HISS gives copper(II) molybdate (CuMoO4) (C2/c, no. 15) a largest atomic spin magnetic moment of 0.803 μB.

GGA-PBEsol predicts that wolframite-type nickel(II) molybdate (spins 120° spiral) has a largest atomic spin magnetic moment of 1.379 μB and a total energy relative to the ferromagnetically initialised calculation of -47.26 meV per Ni atom. Experimentally, NiMoO4 (C2/m) has an ordered moment of 1.62 μB (for Ni, 1.5 K, neutron powder diffraction).